compound, space group, system, functional, result, measured
MgZnO2, P4/mmm, -, LDA, direction-averaged optical dielectric constant 4.297; directionally averaged long-wavelength refractive index 2.073, -
CsCl-type potassium iodide, -, "(110)-oriented surface, 15.4 Å thick layer", PBE0@PBE, computed bandgap energy 4.68 eV, bulk KI (Fm-3m): optical gap = 5.8 eV (lowest absorption peak)